DFT results

Cd4SnS3Te2 [I4mm], at 1 GPa by r2SCAN => calculated band gap 0.0 eV
AlGaNSb [P-6m2] by RPBE (remark: doubtful) => density of states within about 0.2 eV of the Fermi level 0.212 states/eV per atom
CdCl2, sheet, +3% uniaxial strain in its plane, at right angles to a shortest lattice vector by revTPSS => electron affinity 3.9 eV
Br4CsFe [P4/mmm] by r2SCAN => volume 36 Å³ per atom; vs lab value: Br4CsFe (Pnma): volume 36.72 Å³/atom (299 K, diffraction)
HLiO [P4/nmm] by PBEsol+D3(BJ) => calculated band gap 4.3 eV
P4S5 [P21/m], +1.8% shear strain between [100] and [010] by LAK (remark: doubtful) => hole mass (harmonic mean over directions) 1.557 m_e
Bi2Fe2Rb [I4/mmm], spin polarisation off by PBEsol => volume 24 Å³ per atom
InLa2PbSi2 [Imm2] by optB88-vdW (remark: doubtful: it includes the strain energy of another functional's geometry) => formation energy -0.4 eV per atom
Sr2PbZrO6 [P4/mmm] by PBEsol => lattice constant a 4.185 Å, lattice constant c 8.322 Å, density 6.490 g/cm³, mean distance to the nearest neighbour 2.246 Å, shortest distance from O to its first shell of neighbours 2.039 Å, longest distance from O to its first shell of neighbours 2.121 Å
O4PbSn3, 2D form, uniaxially strained in-plane by +1.6%, normal to a shortest lattice vector by PBEsol => calculated smallest direct gap 2.716 eV
ordered K0.5Rb0.5Au [Fm-3m], -2.4% (001) biaxial strain, out-of-plane dimension fixed by PBEsol+D3 => lowest optical phonon at the zone centre (negative if imaginary) 57.31 cm⁻¹
K6HgTe4 [P63mc] by PBE => electron effective mass 0.28 electron masses
GeO8SiW2 [Cmm2] by LDA => density of states within about 0.4 eV of the Fermi level 0.324 states/eV per atom
Si2GeN4 [P21/m], -2% uniaxial strain along [100] by LDA => volume 11 Å³ per atom
LaLuNb2O8 [C2] by SevenNet-l3i5 (machine-learned potential) => formation energy -3.1 eV per atom
anatase-type SnO2 [I41/amd] by r2SCAN => calculated smallest direct gap 2.288 eV; vs lab value: SnO2 (tetragonal, P42/mnm): band gap 3.6 eV
ordered Ga0.5Al0.5Sb [R3m] by PET-OMat-S (machine-learned potential) => bulk modulus 48 GPa
Fe6NiPd [P4/mmm], under biaxial strain of -3% in the (001) plane by r2SCAN => magnetic moment 2.3 μB per atom
calcite-type BGaO3 by CHGNet 0.3.0 (machine-learned potential) => lowest optical phonon at the zone centre (negative if imaginary) 172.2 cm⁻¹
Cd2HgS2Se [Imm2] by PET-MAD-S 1.6 (machine-learned potential) => shear modulus (Hill average) 14.28 GPa, Young's modulus (Hill average) 39.39 GPa, Poisson's ratio (Hill average) 0.380, longitudinal speed of sound in a polycrystal 3.538 km/s, transverse speed of sound in a polycrystal 1.558 km/s, elastic Debye temperature 175.1 K
Ta7W [Im-3m] by EAM (force field) => lowest optical phonon at the zone centre (negative if imaginary) 77.14 cm⁻¹
ordered AlP0.5As0.5 [R3m] by HSEsol => calculated smallest direct gap 2.864 eV
Ge2Pb9Sn3 [R3m] by PET-OMat-S (machine-learned potential) => volume 39 Å³ per atom
Cu2NiSn [Fm-3m] by PBE => formation energy 0.0 eV per atom; vs lab value: Cu2NiSn (alloy, Fm-3m): formation enthalpy -56.39 kJ/mol (298 K, tin solution drop calorimetry)
KCuVN2 [P-4m2], -1% uniaxial strain along [110] by PBEsol => volume 15 Å³ per atom
Al2O6SrZr [I-42m] by PBE => lattice constant a 5.261 Å, lattice constant c 7.540 Å, density 5.232 g/cm³, mean distance to the nearest neighbour 1.996 Å
LiNaO4Ta2 [P-3m1] by PBEsol => calculated band gap 1.6 eV
ordered CuCl0.5I0.5 [Pmc2_1] by PBE => volume 24 Å³ per atom
Hg3Pt3SnZn [Pmm2] by PET-OMat-S (machine-learned potential) => lowest optical phonon at the zone centre (negative if imaginary) -43.19 cm⁻¹
Cu2S3Sn [Cc], under biaxial strain of +1.6% in the (100) plane by PBEsol => lattice constant a 6.540 Å, lattice constant b 11.60 Å, lattice constant c 6.726 Å, density 4.744 g/cm³, mean distance to the nearest neighbour 2.310 Å, shortest distance from Sn to its first shell of neighbours 2.421 Å; vs lab value: Cu2S3Sn (Cc): a = 6.653, b = 11.537, c = 6.665 Å (single crystal, single-crystal X-ray diffraction, on the paper's own axes); unstrained Cu2S3Sn (monoclinic, Cc): density 4.708 g/cm³ (X-ray density)
HfSe2Te2Zr, 2D form, biaxial strain ε_∥ = +2.4% by PBE => mean distance to the nearest neighbour 2.770 Å, height between the outermost atoms 3.279 Å, shortest distance from Se to its first shell of neighbours 2.682 Å, longest distance from Se to its first shell of neighbours 2.716 Å
α-N4Si3 by HSE06@PBE => calculated smallest direct gap 6.194 eV; vs lab value: optical gap 5.6 eV (powder, diffuse reflectance edge)